{"formula": "Ra2LaPaO6", "sg": "Fm-3m", "xc": "DFT (r2SCAN)", "volume per atom [Å3/atom]": 18.8}
{"formula": "NbNi2Zn", "sg": "P4/mmm", "xc": "DFT (r2SCAN)", "volume per atom [Å3/atom]": 12.8}
{"formula": "Rb2Sc2PaSe6", "sg": "C2/m", "xc": "r2SCAN+rVV10", "volume per atom [Å3/atom]": 30.7}
{"formula": "Co3Ni2Ir2", "sg": "C2/m", "xc": "DFT (r2SCAN)", "volume per atom [Å3/atom]": 12.0}
{"formula": "C10H4N4S4", "sg": "P21/c", "experiment": "volume 13.06 Å³/atom (291 K, diffraction)", "xc": "r2SCAN+rVV10", "volume per atom [Å3/atom]": 12.7}
{"formula": "SrIrGa6", "sg": "P4/mmm", "xc": "DFT (r2SCAN)", "volume per atom [Å3/atom]": 19.2}
{"formula": "Cs3La2PaS6", "sg": "C2/m", "xc": "r2SCAN+rVV10", "volume per atom [Å3/atom]": 31.1}
{"formula": "CaGa2SiO6", "sg": "C2/c", "xc": "DFT (r2SCAN)", "volume per atom [Å3/atom]": 12.7}
{"formula": "La3MnSi2", "sg": "Pnma", "xc": "DFT (r2SCAN)", "volume per atom [Å3/atom]": 27.1}
{"formula": "RbBi(SeO4)2", "sg": "R-3", "xc": "DFT (r2SCAN)", "volume per atom [Å3/atom]": 16.8}
{"formula": "W3BC", "sg": "Cmcm", "xc": "DFT (r2SCAN)", "volume per atom [Å3/atom]": 11.6}
{"formula": "Pt7InGe2Bi2", "sg": "I4/mmm", "xc": "DFT (r2SCAN)", "volume per atom [Å3/atom]": 20.0}
{"formula": "Ca6Pd5Sn", "sg": "Immm", "xc": "DFT (r2SCAN)", "volume per atom [Å3/atom]": 22.6}
{"formula": "Zr3RhN", "sg": "Cmcm", "xc": "DFT (r2SCAN)", "volume per atom [Å3/atom]": 16.9}
{"formula": "La2Ni3CuP4", "sg": "P-4m2", "xc": "DFT (r2SCAN)", "volume per atom [Å3/atom]": 15.7}
{"formula": "FrCr5Te8", "sg": "C2/m", "xc": "r2SCAN+rVV10", "volume per atom [Å3/atom]": 27.7}
{"formula": "HfNiPdAl", "sg": "P-3m1", "xc": "DFT (r2SCAN)", "volume per atom [Å3/atom]": 15.5}
{"formula": "C18H32CuN2O16", "sg": "P-1", "xc": "r2SCAN+rVV10", "volume per atom [Å3/atom]": 8.4}
{"formula": "Ca2AgZn7", "sg": "P-4m2", "xc": "DFT (r2SCAN)", "volume per atom [Å3/atom]": 18.9}
{"formula": "Ca2CuF6", "sg": "P42/mnm", "xc": "r2SCAN+U", "volume per atom [Å3/atom]": 14.1}
{"formula": "CeS4Cl4", "sg": "P-1", "xc": "r2SCAN+rVV10", "volume per atom [Å3/atom]": 27.0}
{"formula": "Y2Hf4In3N3", "sg": "C2/c", "xc": "DFT (r2SCAN)", "volume per atom [Å3/atom]": 18.0}
{"formula": "Ba8Zn", "sg": "Fmmm", "xc": "DFT (r2SCAN)", "volume per atom [Å3/atom]": 60.0}
{"formula": "Rb3GdBr6", "sg": "C2", "xc": "r2SCAN+rVV10", "volume per atom [Å3/atom]": 43.1}